First-principles data

formula	symmetry	system	theory	remark	result	lab value
YbIn2Te3	I4/mmm, #139	-	r²SCAN	the magnetic order is undecided	largest atomic moment 0.24 μB; magnetisation 0.02 T; size of the spin polarisation at Fermi level 67 %; lead of parallel spins over the best other order 2 meV per magnetic atom	-
K2BaNb2O7	I4/mmm, #139	-	r²SCAN, of the electrons alone, at long wavelengths	-	refractive index 2.070; birefringence 0.193	-
AsTeI	P3m1, #156	gap: HSE06, wavelength: 589, thickness: 500	r²SCAN+rVV10	-	calculated Kane energy of the transition across the least direct gap 2.21 eV	-
B-Ta2O5	C2/c	-	r²SCAN, of the electrons alone, at long wavelengths	-	refractive index 2.270; birefringence 0.193	Ta2O5 (phase not stated): refractive index 2.28 (at 400 nm)
BiSCl	Pnma, #62	-	r²SCAN	-	volume 27 Å³/atom	volume 25.79 Å³/atom (diffraction)
HfPI	Pmmn	-	HSE06+D3	-	volume 27 Å³/atom	-
NaSr2SbO	P4/mmm, #123	-	r²SCAN	-	density 4.53 g/cm³; energy above competing phases 17 meV/atom; cohesive energy 3.80 eV/atom	-
KNaSiF6	F-43m, #216	-	r²SCAN	-	volume 14 Å³/atom	KNaSiF6 (Pnma): volume 13.94 Å³/atom (diffraction)